Relaxed structures from a DFT study of interstitial Ni in C (Fd-3m)

They can include metastable forms and reference structures, such as a clean host or a free molecule. Learned potentials proposed many of the starting structures, and made any amorphous part.

A periodic cell (C128Ni, charge +4), relaxed in HSE06 with forces of up to 0.26 eV/Å left:
129
Lattice="7.1195 -7.1195 0 7.1195 0 7.1195 0 -7.1195 7.1195" pbc="T T T"
C 3.102 -2.218 1.341
C 1.319 -0.447 1.332
C 6.676 -5.786 1.35
C 4.89 -3.997 1.35
C 7.559 -8.453 2.228
C 5.788 -6.673 2.233
C 4.01 -4.894 2.234
C 2.226 -3.113 2.234
C 6.67 -7.563 3.118
C 4.891 -5.785 3.12
C 8.445 -5.787 3.121
C 3.111 -4.006 3.118
C 6.677 -4.01 3.119
C 4.906 -2.259 3.098
C 1.321 -2.229 3.115
C 3.02 -0.497 3.068
C 7.582 -10.218 4.014
C 9.324 -8.477 4.007
C 5.789 -8.447 4.008
C 4.009 -6.673 4.007
C 7.564 -6.672 4.01
C 2.233 -4.895 4.007
C 5.791 -4.896 4.008
C 4.01 -3.126 4.002
C 4.867 -0.604 4.815
C 6.676 -9.331 4.896
C 4.892 -7.56 4.895
C 8.446 -7.561 4.894
C 3.114 -5.784 4.896
C 6.672 -5.782 4.898
C 1.339 -3.999 4.898
C 4.893 -4.009 4.895
C 8.432 -3.98 4.913
C 3.098 -2.245 4.889
C 6.686 -2.24 4.896
C 10.059 -5.614 5.068
C 7.594 -11.995 5.807
C 5.801 -10.2 5.809
C 9.349 -10.238 5.786
C 11.115 -8.487 5.772
C 4.01 -8.446 5.785
C 7.575 -8.448 5.791
C 2.232 -6.673 5.786
C 5.792 -6.672 5.785
C 9.332 -6.673 5.8
C 4.01 -4.896 5.784
C 7.56 -4.887 5.793
C 5.79 -3.118 5.784
C 6.678 -11.116 6.686
C 4.887 -9.33 6.683
C 8.456 -9.343 6.675
C 3.11 -7.564 6.672
C 6.676 -7.561 6.67
C 10.238 -7.561 6.675
C 1.34 -5.784 6.681
C 4.894 -5.785 6.669
C 8.435 -5.766 6.699
C 3.113 -4.008 6.673
C 6.666 -4.001 6.678
C 4.89 -2.234 6.673
C 8.441 -2.211 6.684
C 6.69 -0.469 6.698
C 12.008 -5.774 6.783
C 10.186 -3.924 6.754
C 7.578 -13.787 7.579
C 5.8 -11.996 7.6
C 9.348 -12.013 7.562
C 4.007 -10.206 7.594
C 7.575 -10.232 7.569
C 11.127 -10.237 7.563
C 5.803 -8.459 7.552
C 9.355 -8.454 7.563
C 12.901 -8.461 7.572
C 2.224 -8.446 7.567
C 4.01 -6.677 7.552
C 7.578 -6.675 7.564
C 11.123 -6.682 7.594
C 5.791 -4.896 7.561
C 9.331 -4.88 7.596
C 7.561 -3.11 7.57
C 4.904 -7.584 8.417
C 3.095 -5.794 8.432
C 6.689 -5.784 8.436
C 4.89 -4.008 8.444
C 8.457 -11.126 8.457
C 6.682 -9.347 8.453
C 10.235 -9.345 8.454
C 8.46 -7.563 8.454
C 12.011 -7.571 8.467
C 10.224 -5.779 8.471
C 8.443 -3.995 8.469
C 6.665 -2.225 8.455
C 9.323 -13.793 9.323
C 11.115 -12.029 9.309
C 5.801 -10.247 9.34
C 9.356 -10.237 9.347
C 12.903 -10.228 9.339
C 4.038 -8.493 9.307
C 7.584 -8.462 9.338
C 11.127 -8.454 9.347
C 5.84 -6.704 9.281
C 9.351 -6.674 9.348
C 7.58 -4.895 9.341
C 7.574 -12.009 9.352
C 4.851 -5.893 10.052
C 10.237 -11.129 10.238
C 8.461 -9.347 10.236
C 12.012 -9.333 10.228
C 6.695 -7.576 10.221
C 10.232 -7.562 10.238
C 8.457 -5.781 10.235
C 6.692 -3.981 10.209
C 4.103 -6.997 10.794
C 9.33 -11.998 11.13
C 13.024 -11.899 11.131
C 7.575 -10.233 11.124
C 11.126 -10.207 11.119
C 5.834 -8.511 11.093
C 9.351 -8.451 11.126
C 7.583 -6.677 11.12
Ni 11.808 -12.985 11.899
C 12.012 -11.016 12.025
C 10.223 -9.331 12.019
C 8.457 -7.564 12.017
C 6.746 -5.769 12.029
C 9.33 -10.203 12.921
C 7.576 -8.457 12.905
C 13.002 -13.804 13.002
C 11.029 -11.891 13.044

A periodic cell (C128Ni, charge +4, net moment 2 μB), relaxed in HSE06 with forces of up to 0.26 eV/Å left:
129
Lattice="7.1195 -7.1195 0 7.1195 0 7.1195 0 -7.1195 7.1195" pbc="T T T"
C 6.676 -5.786 1.345
C 4.892 -3.999 1.347
C 3.103 -2.216 1.345
C 1.325 -0.443 1.336
C 7.564 -8.452 2.228
C 5.791 -6.674 2.231
C 4.01 -4.894 2.233
C 2.227 -3.111 2.235
C 6.669 -7.561 3.119
C 4.891 -5.784 3.119
C 8.445 -5.786 3.12
C 3.111 -4.006 3.118
C 6.677 -4.011 3.116
C 4.906 -2.256 3.101
C 1.326 -2.224 3.118
C 3.05 -0.488 3.073
C 7.577 -10.225 4.007
C 9.335 -8.472 4.007
C 5.79 -8.45 4.005
C 4.015 -6.673 4.006
C 7.566 -6.673 4.006
C 2.234 -4.896 4.007
C 5.793 -4.896 4.006
C 4.011 -3.126 4.003
C 6.677 -9.334 4.894
C 4.89 -7.561 4.896
C 8.444 -7.559 4.895
C 3.113 -5.784 4.896
C 6.668 -5.783 4.897
C 1.34 -4 4.895
C 4.893 -4.009 4.894
C 8.424 -3.973 4.918
C 3.106 -2.238 4.891
C 6.689 -2.243 4.899
C 4.914 -0.589 4.86
C 10.002 -5.599 5.082
C 7.591 -12.006 5.793
C 5.797 -10.214 5.798
C 9.351 -10.239 5.783
C 7.573 -8.454 5.784
C 11.118 -8.485 5.78
C 4.01 -8.448 5.786
C 2.233 -6.673 5.783
C 5.792 -6.674 5.784
C 9.314 -6.674 5.806
C 4.014 -4.897 5.783
C 7.555 -4.886 5.794
C 5.791 -3.12 5.785
C 6.678 -11.123 6.676
C 4.892 -9.333 6.681
C 8.457 -9.345 6.672
C 3.111 -7.562 6.672
C 6.677 -7.563 6.668
C 10.235 -7.561 6.675
C 1.339 -5.785 6.679
C 4.892 -5.786 6.671
C 8.423 -5.763 6.707
C 3.112 -4.007 6.673
C 6.664 -4 6.681
C 4.893 -2.234 6.678
C 8.441 -2.208 6.686
C 6.699 -0.472 6.701
C 12.006 -5.789 6.781
C 10.171 -3.911 6.769
C 7.577 -13.792 7.574
C 5.796 -12.002 7.584
C 9.351 -12.016 7.559
C 4.01 -10.203 7.596
C 7.576 -10.235 7.564
C 11.13 -10.238 7.561
C 5.803 -8.46 7.551
C 9.354 -8.458 7.563
C 12.904 -8.461 7.574
C 2.228 -8.445 7.568
C 4.01 -6.678 7.553
C 7.571 -6.678 7.565
C 11.116 -6.683 7.593
C 5.79 -4.896 7.56
C 9.323 -4.879 7.603
C 7.563 -3.108 7.572
C 6.682 -9.35 8.449
C 4.907 -7.579 8.423
C 8.46 -7.566 8.449
C 3.106 -5.789 8.44
C 6.689 -5.782 8.437
C 4.892 -4.003 8.445
C 8.456 -11.128 8.454
C 10.237 -9.347 8.453
C 12.01 -7.569 8.467
C 10.223 -5.78 8.473
C 8.441 -3.994 8.472
C 6.666 -2.223 8.458
C 9.335 -13.792 9.325
C 7.573 -12.016 9.345
C 11.118 -12.02 9.314
C 5.803 -10.248 9.338
C 9.353 -10.237 9.341
C 12.903 -10.227 9.339
C 4.042 -8.493 9.305
C 7.587 -8.464 9.335
C 11.129 -8.454 9.345
C 5.841 -6.708 9.284
C 9.352 -6.678 9.348
C 7.577 -4.894 9.34
C 4.909 -5.827 10.088
C 10.235 -11.125 10.238
C 8.46 -9.35 10.233
C 12.009 -9.332 10.23
C 6.701 -7.58 10.219
C 10.233 -7.563 10.238
C 8.462 -5.783 10.23
C 6.698 -3.979 10.208
C 4.126 -6.971 10.818
C 9.316 -11.994 11.125
C 13.001 -11.958 11.079
C 7.572 -10.235 11.121
C 11.117 -10.208 11.116
C 5.84 -8.514 11.091
C 9.351 -8.453 11.122
C 7.597 -6.685 11.114
Ni 11.741 -12.958 11.96
C 12.01 -11.019 12.01
C 10.224 -9.328 12.019
C 8.462 -7.57 12.016
C 6.753 -5.786 12.013
C 9.324 -10.196 12.92
C 7.577 -8.46 12.906
C 13 -13.843 12.96
C 10.982 -11.871 13.053

A periodic cell (C128Ni, charge +3, net moment 1 μB), relaxed in HSE06 with forces of up to 0.14 eV/Å left:
129
Lattice="7.1195 -7.1195 0 7.1195 0 7.1195 0 -7.1195 7.1195" pbc="T T T"
C 6.679 -5.787 1.346
C 4.894 -3.999 1.348
C 3.101 -2.214 1.346
C 1.326 -0.443 1.336
C 7.559 -8.451 2.229
C 5.784 -6.673 2.231
C 4.007 -4.894 2.233
C 2.225 -3.111 2.236
C 6.67 -7.562 3.118
C 4.896 -5.785 3.119
C 8.441 -5.786 3.122
C 3.116 -4.007 3.118
C 6.68 -4.01 3.118
C 4.911 -2.256 3.101
C 1.325 -2.226 3.119
C 3.039 -0.482 3.081
C 7.573 -10.227 4.009
C 9.329 -8.473 4.008
C 5.784 -8.449 4.006
C 4.008 -6.674 4.006
C 7.558 -6.672 4.007
C 2.232 -4.896 4.007
C 5.787 -4.895 4.006
C 4.009 -3.126 4.003
C 4.899 -0.592 4.838
C 6.679 -9.335 4.893
C 4.896 -7.561 4.895
C 8.442 -7.558 4.893
C 3.12 -5.786 4.895
C 6.669 -5.782 4.898
C 1.344 -4.003 4.893
C 4.896 -4.009 4.895
C 8.422 -3.97 4.92
C 3.107 -2.242 4.89
C 6.693 -2.24 4.9
C 9.993 -5.595 5.083
C 7.593 -12.002 5.796
C 5.796 -10.213 5.797
C 9.347 -10.239 5.785
C 7.569 -8.453 5.784
C 11.116 -8.486 5.775
C 4.007 -8.447 5.786
C 2.232 -6.672 5.785
C 5.787 -6.674 5.784
C 9.313 -6.673 5.803
C 4.007 -4.896 5.784
C 7.551 -4.885 5.794
C 5.786 -3.119 5.784
C 6.68 -11.124 6.675
C 4.895 -9.332 6.68
C 8.46 -9.345 6.671
C 3.117 -7.561 6.674
C 6.68 -7.563 6.669
C 10.24 -7.558 6.673
C 1.344 -5.786 6.677
C 4.896 -5.785 6.67
C 8.423 -5.761 6.709
C 3.118 -4.008 6.672
C 6.665 -3.998 6.682
C 4.896 -2.233 6.677
C 8.443 -2.208 6.688
C 6.697 -0.471 6.697
C 12.012 -5.785 6.777
C 10.171 -3.911 6.769
C 7.574 -13.79 7.573
C 5.797 -12.001 7.587
C 9.347 -12.014 7.561
C 4.01 -10.203 7.596
C 7.574 -10.236 7.564
C 11.125 -10.237 7.563
C 5.801 -8.461 7.551
C 9.352 -8.457 7.559
C 12.9 -8.459 7.572
C 2.225 -8.443 7.568
C 4.009 -6.677 7.554
C 7.571 -6.679 7.564
C 11.118 -6.682 7.59
C 5.785 -4.896 7.561
C 9.323 -4.879 7.601
C 7.558 -3.109 7.571
C 6.685 -9.35 8.45
C 4.911 -7.579 8.425
C 8.467 -7.566 8.45
C 3.108 -5.79 8.44
C 6.693 -5.781 8.438
C 4.896 -4.004 8.447
C 8.46 -11.128 8.454
C 10.241 -9.346 8.453
C 12.015 -7.57 8.466
C 10.229 -5.779 8.471
C 8.444 -3.993 8.472
C 6.669 -2.222 8.458
C 9.331 -13.791 9.327
C 7.569 -12.014 9.347
C 11.117 -12.025 9.315
C 5.801 -10.248 9.338
C 9.352 -10.239 9.343
C 12.9 -10.227 9.339
C 4.047 -8.494 9.305
C 7.588 -8.465 9.334
C 11.125 -8.454 9.346
C 5.844 -6.708 9.282
C 9.35 -6.676 9.347
C 7.577 -4.895 9.341
C 4.907 -5.836 10.09
C 10.24 -11.126 10.241
C 8.467 -9.349 10.234
C 12.015 -9.334 10.229
C 6.704 -7.58 10.219
C 10.239 -7.564 10.236
C 8.468 -5.785 10.23
C 6.697 -3.983 10.21
C 4.127 -6.991 10.818
C 9.314 -11.997 11.125
C 13.001 -11.966 11.087
C 7.571 -10.235 11.12
C 11.116 -10.209 11.117
C 5.845 -8.518 11.091
C 9.35 -8.452 11.124
C 7.596 -6.683 11.116
Ni 11.722 -12.969 11.954
C 12.007 -11.022 12.016
C 10.229 -9.328 12.02
C 8.468 -7.568 12.015
C 6.755 -5.787 12.013
C 9.323 -10.197 12.92
C 7.577 -8.458 12.905
C 13.005 -13.824 12.959
C 10.993 -11.864 13.047

A periodic cell (C128Ni, charge +2, net moment 2 μB), relaxed in HSE06 with forces of up to 0.28 eV/Å left:
129
Lattice="7.1195 -7.1195 0 7.1195 0 7.1195 0 -7.1195 7.1195" pbc="T T T"
C 6.654 -5.797 1.339
C 4.885 -4.022 1.343
C 3.105 -2.253 1.331
C 1.298 -0.485 1.314
C 7.548 -8.473 2.24
C 5.768 -6.686 2.235
C 3.994 -4.908 2.235
C 2.215 -3.132 2.236
C 6.653 -7.582 3.124
C 4.883 -5.796 3.125
C 8.338 -5.804 3.125
C 3.106 -4.021 3.124
C 6.656 -4.011 3.126
C 4.902 -2.263 3.117
C 1.325 -2.245 3.126
C 3.149 -0.6 3.109
C 7.555 -10.249 4.016
C 5.773 -8.466 4.016
C 9.342 -8.493 4.025
C 3.994 -6.685 4.013
C 7.525 -6.697 4.025
C 2.216 -4.909 4.013
C 5.768 -4.906 4.015
C 3.998 -3.137 4.013
C 6.667 -9.358 4.901
C 4.884 -7.575 4.902
C 8.447 -7.572 4.902
C 3.106 -5.796 4.902
C 6.65 -5.793 4.913
C 1.329 -4.018 4.902
C 4.885 -4.018 4.906
C 3.111 -2.253 4.912
C 6.665 -2.235 4.909
C 8.362 -3.932 4.96
C 4.943 -0.514 4.958
C 10.072 -5.645 5.109
C 7.558 -12.026 5.793
C 5.776 -10.25 5.79
C 9.335 -10.249 5.794
C 3.995 -8.463 5.793
C 7.556 -8.468 5.791
C 11.112 -8.481 5.806
C 2.215 -6.685 5.79
C 5.771 -6.688 5.793
C 9.31 -6.685 5.831
C 3.994 -4.907 5.79
C 7.522 -4.896 5.818
C 5.769 -3.124 5.798
C 6.666 -11.14 6.681
C 4.886 -9.36 6.677
C 8.448 -9.356 6.681
C 3.105 -7.579 6.675
C 6.668 -7.576 6.679
C 10.227 -7.574 6.692
C 1.322 -5.795 6.675
C 4.89 -5.795 6.676
C 8.421 -5.785 6.711
C 12.003 -5.8 6.692
C 3.107 -4.012 6.674
C 6.654 -4.01 6.694
C 10.213 -3.991 6.711
C 4.883 -2.236 6.688
C 8.44 -2.223 6.696
C 6.666 -0.454 6.69
C 9.322 -12.013 7.547
C 4.002 -6.693 7.55
C 7.544 -13.803 7.565
C 5.771 -12.027 7.571
C 3.997 -10.246 7.574
C 7.554 -10.246 7.568
C 11.111 -10.234 7.563
C 2.215 -8.471 7.567
C 5.782 -8.475 7.56
C 9.334 -8.463 7.571
C 12.892 -8.465 7.578
C 7.554 -6.688 7.573
C 11.112 -6.685 7.58
C 5.781 -4.906 7.566
C 9.327 -4.9 7.589
C 7.55 -3.122 7.581
C 4.898 -7.587 8.445
C 3.102 -5.788 8.379
C 4.915 -3.988 8.434
C 8.443 -11.134 8.461
C 6.67 -9.361 8.46
C 10.226 -9.344 8.458
C 8.45 -7.575 8.462
C 12.004 -7.575 8.465
C 6.682 -5.798 8.45
C 10.224 -5.795 8.468
C 8.442 -4.013 8.471
C 6.664 -2.234 8.469
C 11.154 -11.952 9.249
C 9.267 -13.852 9.255
C 7.531 -12.014 9.347
C 5.779 -10.257 9.346
C 9.321 -10.222 9.345
C 4.022 -8.52 9.312
C 7.566 -8.472 9.347
C 5.83 -6.714 9.312
C 12.901 -10.238 9.357
C 11.114 -8.459 9.354
C 9.336 -6.686 9.354
C 7.559 -4.908 9.354
C 10.233 -11.028 10.237
C 8.441 -9.346 10.246
C 12.011 -9.344 10.243
C 6.694 -7.593 10.236
C 10.226 -7.573 10.244
C 5.032 -5.849 10.238
C 8.45 -5.798 10.243
C 6.674 -4.016 10.243
Ni 10.273 -12.961 10.479
C 12.923 -12.034 11.145
C 7.527 -10.22 11.138
C 11.123 -10.218 11.143
C 5.811 -8.502 11.125
C 9.334 -8.459 11.134
C 4.263 -6.943 11.06
C 7.565 -6.69 11.133
C 9.195 -11.893 11.286
C 12 -11.14 12.02
C 10.221 -9.342 12.031
C 8.448 -7.575 12.025
C 6.682 -5.801 12.033
C 12.91 -13.806 12.928
C 9.322 -10.213 12.938
C 7.553 -8.46 12.917
C 11.113 -12.002 12.952

A periodic cell (C128Ni, charge +2), relaxed in DD-RSH-CAM with forces of up to 0.21 eV/Å left:
129
Lattice="7.1195 -7.1195 0 7.1195 0 7.1195 0 -7.1195 7.1195" pbc="T T T"
C 6.654 -5.795 1.338
C 4.886 -4.015 1.344
C 3.095 -2.26 1.32
C 1.259 -0.492 1.285
C 7.526 -8.48 2.227
C 5.766 -6.684 2.231
C 3.994 -4.904 2.234
C 2.208 -3.136 2.23
C 2.967 -0.682 2.959
C 6.644 -7.582 3.12
C 4.881 -5.794 3.123
C 8.329 -5.788 3.124
C 3.106 -4.018 3.122
C 6.654 -4.008 3.126
C 1.292 -2.268 3.116
C 4.897 -2.251 3.12
C 7.55 -10.248 4.015
C 5.768 -8.466 4.015
C 9.297 -8.515 3.997
C 3.994 -6.684 4.013
C 7.517 -6.688 4.019
C 2.219 -4.905 4.013
C 5.765 -4.902 4.014
C 3.995 -3.128 4.01
C 6.665 -9.353 4.902
C 4.883 -7.574 4.903
C 8.433 -7.568 4.898
C 3.108 -5.794 4.902
C 6.644 -5.789 4.913
C 1.334 -4.012 4.902
C 4.88 -4.014 4.903
C 8.378 -3.952 4.944
C 3.108 -2.237 4.893
C 6.668 -2.235 4.906
C 4.974 -0.494 4.943
C 10.08 -5.626 5.138
C 7.573 -12.017 5.799
C 5.78 -10.24 5.795
C 9.337 -10.24 5.79
C 3.995 -8.464 5.793
C 7.551 -8.463 5.793
C 11.111 -8.454 5.784
C 2.219 -6.685 5.791
C 5.769 -6.686 5.794
C 9.296 -6.666 5.846
C 3.993 -4.904 5.792
C 7.526 -4.896 5.811
C 5.765 -3.121 5.793
C 6.672 -11.132 6.683
C 4.888 -9.353 6.682
C 8.45 -9.351 6.68
C 3.106 -7.581 6.676
C 6.665 -7.573 6.683
C 10.227 -7.563 6.687
C 1.329 -5.796 6.68
C 4.888 -5.794 6.678
C 8.41 -5.786 6.718
C 12.016 -5.792 6.699
C 3.108 -4.011 6.678
C 6.647 -4.008 6.692
C 10.213 -3.99 6.71
C 4.877 -2.231 6.681
C 8.435 -2.232 6.683
C 6.669 -0.456 6.685
C 7.536 -13.805 7.556
C 5.778 -12.02 7.577
C 9.333 -12.021 7.561
C 4 -10.244 7.573
C 7.56 -10.243 7.572
C 11.111 -10.241 7.571
C 2.206 -8.478 7.555
C 5.78 -8.468 7.569
C 9.338 -8.461 7.569
C 12.886 -8.463 7.571
C 4.004 -6.693 7.554
C 7.55 -6.685 7.578
C 11.116 -6.681 7.577
C 5.771 -4.906 7.574
C 9.327 -4.9 7.586
C 7.546 -3.125 7.576
C 3.111 -5.809 8.409
C 8.451 -11.135 8.464
C 6.672 -9.355 8.461
C 10.228 -9.348 8.46
C 4.895 -7.576 8.456
C 8.453 -7.574 8.46
C 12.001 -7.573 8.463
C 6.685 -5.794 8.451
C 10.226 -5.792 8.466
C 4.888 -4.011 8.459
C 8.441 -4.016 8.466
C 6.647 -2.242 8.46
C 9.271 -13.889 9.211
C 7.533 -12.013 9.343
C 11.136 -12.018 9.345
C 5.778 -10.249 9.349
C 9.333 -10.232 9.349
C 4.018 -8.507 9.327
C 7.574 -8.471 9.347
C 5.845 -6.699 9.319
C 12.89 -10.245 9.356
C 11.114 -8.462 9.352
C 9.34 -6.685 9.352
C 7.563 -4.904 9.353
C 8.449 -9.351 10.244
C 12.006 -9.349 10.243
C 6.702 -7.586 10.233
C 10.228 -7.574 10.242
C 5.059 -5.781 10.226
C 8.456 -5.794 10.241
C 6.684 -4.003 10.243
C 10.229 -11.08 10.255
Ni 10.154 -13.303 10.643
C 12.962 -11.993 11.147
C 7.536 -10.227 11.135
C 11.122 -10.228 11.141
C 5.823 -8.495 11.117
C 9.339 -8.462 11.133
C 4.449 -6.714 11.149
C 7.576 -6.685 11.133
C 9.263 -11.881 11.216
C 12.013 -11.129 12.024
C 10.225 -9.347 12.029
C 8.454 -7.574 12.022
C 6.702 -5.785 12.034
C 12.943 -13.789 12.941
C 9.325 -10.224 12.928
C 7.556 -8.461 12.91
C 11.135 -11.999 12.956

A periodic cell (C128Ni), relaxed in DD-RSH-CAM with forces of up to 0.20 eV/Å left:
129
Lattice="7.1195 -7.1195 0 7.1195 0 7.1195 0 -7.1195 7.1195" pbc="T T T"
C 3.114 -2.234 1.33
C 1.328 -0.457 1.349
C 6.663 -5.8 1.359
C 4.879 -4.016 1.351
C 7.56 -8.448 2.218
C 5.772 -6.682 2.24
C 4 -4.895 2.226
C 2.223 -3.115 2.215
C 6.671 -7.566 3.121
C 4.887 -5.787 3.124
C 8.446 -5.79 3.123
C 3.139 -4.002 3.096
C 6.666 -4.011 3.124
C 1.364 -2.172 3.072
C 4.894 -2.229 3.121
C 3.114 -0.445 3.121
C 5.787 -8.45 4.011
C 9.362 -8.428 4.002
C 3.996 -6.675 4.015
C 7.557 -6.676 4.013
C 2.272 -4.851 3.99
C 5.776 -4.899 4.014
C 4.008 -3.11 4.009
C 7.759 -10.013 4.083
Ni 7.082 -11.55 4.489
C 1.552 -3.808 4.822
C 6.714 -9.285 4.926
C 4.891 -7.568 4.901
C 8.456 -7.555 4.905
C 3.114 -5.777 4.902
C 6.668 -5.788 4.902
C 10.222 -5.791 4.897
C 4.89 -4.007 4.901
C 8.445 -4.011 4.901
C 3.137 -2.202 4.912
C 6.666 -2.234 4.904
C 4.873 -0.463 4.908
C 5.788 -10.252 5.778
C 9.39 -10.204 5.837
C 4.002 -8.465 5.787
C 11.119 -8.452 5.794
C 7.562 -8.426 5.819
C 2.232 -6.688 5.798
C 5.776 -6.678 5.791
C 9.337 -6.673 5.793
C 3.998 -4.895 5.793
C 7.554 -4.898 5.792
C 5.774 -3.12 5.792
C 7.477 -12.233 6.027
C 6.642 -11.18 6.747
C 4.895 -9.359 6.673
C 8.451 -9.343 6.697
C 3.12 -7.576 6.679
C 6.671 -7.562 6.689
C 10.222 -7.567 6.688
C 1.377 -5.828 6.742
C 4.884 -5.791 6.676
C 8.445 -5.789 6.681
C 11.99 -5.796 6.689
C 3.119 -4.004 6.694
C 6.663 -4.01 6.678
C 10.225 -4.012 6.676
C 4.885 -2.229 6.683
C 8.447 -2.236 6.684
C 6.657 -0.483 6.711
C 7.563 -13.829 7.605
C 5.746 -12.029 7.606
C 9.348 -12.024 7.585
C 7.554 -10.254 7.58
C 4 -10.245 7.564
C 11.107 -10.238 7.566
C 2.22 -8.462 7.569
C 5.78 -8.468 7.566
C 9.329 -8.453 7.586
C 12.892 -8.466 7.579
C 3.998 -6.685 7.57
C 7.549 -6.685 7.566
C 11.101 -6.676 7.579
C 5.765 -4.902 7.557
C 9.329 -4.897 7.57
C 7.55 -3.119 7.568
C 6.657 -5.816 8.431
C 4.859 -4 8.43
C 6.661 -2.217 8.449
C 8.447 -11.135 8.466
C 6.669 -9.354 8.463
C 10.223 -9.344 8.466
C 4.891 -7.583 8.455
C 8.44 -7.563 8.47
C 12.001 -7.567 8.465
C 3.1 -5.791 8.454
C 10.216 -5.785 8.467
C 8.433 -4.01 8.455
C 11.082 -12.028 9.323
C 12.859 -10.192 9.294
C 3.998 -8.463 9.348
C 5.769 -6.697 9.345
C 7.506 -4.922 9.293
C 9.335 -13.8 9.351
C 7.554 -12.022 9.357
C 5.776 -10.241 9.352
C 9.327 -10.238 9.35
C 7.552 -8.461 9.357
C 11.107 -8.446 9.357
C 9.323 -6.669 9.363
C 6.469 -4.082 10.02
C 10.211 -11.126 10.232
C 8.445 -9.35 10.244
C 12 -9.334 10.236
C 10.22 -7.561 10.248
C 4.828 -5.838 10.204
C 6.667 -7.576 10.255
C 8.429 -5.773 10.258
C 12.664 -11.941 10.921
C 11.102 -13.813 11.127
C 9.33 -12.019 11.128
C 7.553 -10.241 11.133
C 11.08 -10.211 11.123
C 5.773 -8.462 11.136
C 9.34 -8.467 11.138
C 7.577 -6.738 11.182
C 11.942 -11.105 11.971
C 10.218 -9.343 12.017
C 8.473 -7.602 12.03
C 6.745 -6.018 12.23
C 12.848 -13.858 12.948
C 11.106 -12.02 12.898
C 9.332 -10.241 12.91
C 7.556 -8.475 12.92

A periodic cell (C128Ni, charge +4), relaxed in DD-RSH-CAM with forces of up to 0.24 eV/Å left:
129
Lattice="7.1195 -7.1195 0 7.1195 0 7.1195 0 -7.1195 7.1195" pbc="T T T"
C 3.104 -2.217 1.342
C 1.322 -0.445 1.334
C 6.675 -5.784 1.351
C 4.89 -3.997 1.352
C 7.564 -8.453 2.228
C 5.791 -6.674 2.234
C 4.01 -4.894 2.236
C 2.228 -3.111 2.234
C 6.67 -7.563 3.119
C 4.891 -5.784 3.121
C 8.448 -5.786 3.121
C 3.108 -4.006 3.119
C 6.675 -4.009 3.118
C 4.903 -2.254 3.101
C 1.323 -2.226 3.117
C 3.039 -0.495 3.067
C 7.579 -10.221 4.008
C 9.331 -8.474 4.008
C 5.791 -8.448 4.006
C 4.011 -6.673 4.007
C 7.569 -6.672 4.008
C 2.23 -4.895 4.008
C 5.793 -4.896 4.008
C 4.01 -3.126 4.003
C 6.674 -9.332 4.896
C 4.89 -7.561 4.895
C 8.448 -7.56 4.894
C 3.111 -5.784 4.896
C 6.671 -5.784 4.897
C 1.334 -3.999 4.897
C 4.892 -4.009 4.894
C 8.434 -3.981 4.909
C 3.1 -2.243 4.892
C 6.686 -2.242 4.898
C 4.893 -0.599 4.854
C 10.068 -5.626 5.06
C 7.581 -12.001 5.799
C 5.798 -10.206 5.801
C 9.347 -10.239 5.785
C 11.116 -8.49 5.78
C 4.01 -8.446 5.785
C 7.576 -8.45 5.786
C 2.229 -6.672 5.784
C 5.793 -6.673 5.783
C 9.332 -6.673 5.807
C 4.01 -4.896 5.783
C 7.564 -4.889 5.79
C 5.791 -3.121 5.784
C 6.673 -11.118 6.684
C 4.889 -9.33 6.681
C 8.454 -9.343 6.674
C 3.107 -7.562 6.671
C 6.676 -7.562 6.669
C 10.234 -7.563 6.678
C 1.333 -5.784 6.68
C 4.891 -5.786 6.668
C 8.436 -5.771 6.698
C 3.11 -4.008 6.672
C 6.668 -4.002 6.677
C 4.889 -2.237 6.677
C 8.443 -2.213 6.683
C 6.696 -0.474 6.707
C 12 -5.776 6.792
C 10.185 -3.921 6.758
C 7.577 -13.791 7.579
C 5.797 -12.001 7.598
C 9.346 -12.014 7.559
C 4.01 -10.203 7.596
C 7.574 -10.232 7.568
C 11.128 -10.238 7.561
C 5.802 -8.458 7.552
C 9.354 -8.457 7.565
C 12.904 -8.465 7.575
C 2.228 -8.446 7.567
C 4.01 -6.678 7.551
C 7.577 -6.676 7.563
C 11.12 -6.683 7.599
C 5.792 -4.895 7.556
C 9.333 -4.88 7.597
C 7.566 -3.111 7.568
C 4.903 -7.58 8.42
C 3.098 -5.789 8.432
C 6.689 -5.782 8.433
C 4.889 -4.004 8.44
C 8.453 -11.126 8.457
C 6.679 -9.347 8.452
C 10.233 -9.347 8.454
C 8.458 -7.565 8.452
C 12.009 -7.57 8.47
C 10.22 -5.779 8.476
C 8.444 -3.995 8.467
C 6.668 -2.225 8.456
C 9.33 -13.791 9.323
C 11.117 -12.022 9.303
C 5.8 -10.245 9.342
C 9.354 -10.236 9.344
C 12.904 -10.225 9.334
C 4.037 -8.49 9.308
C 7.583 -8.461 9.338
C 11.128 -8.455 9.346
C 5.836 -6.701 9.28
C 9.35 -6.676 9.35
C 7.581 -4.893 9.336
C 7.575 -12.013 9.352
C 4.885 -5.847 10.061
C 10.234 -11.126 10.236
C 8.457 -9.348 10.234
C 12.009 -9.333 10.229
C 6.691 -7.577 10.22
C 10.23 -7.562 10.239
C 8.454 -5.781 10.233
C 6.697 -3.974 10.203
C 4.1 -6.963 10.817
C 9.331 -11.993 11.13
C 13.003 -11.919 11.081
C 7.575 -10.235 11.124
C 11.122 -10.206 11.118
C 5.831 -8.51 11.096
C 9.349 -8.451 11.124
C 7.582 -6.683 11.115
Ni 11.82 -12.98 11.926
C 12.006 -11.014 12.02
C 10.221 -9.327 12.019
C 8.453 -7.566 12.017
C 6.738 -5.778 12.019
C 9.333 -10.203 12.919
C 7.578 -8.461 12.907
C 12.991 -13.842 12.996
C 11.022 -11.886 13.052
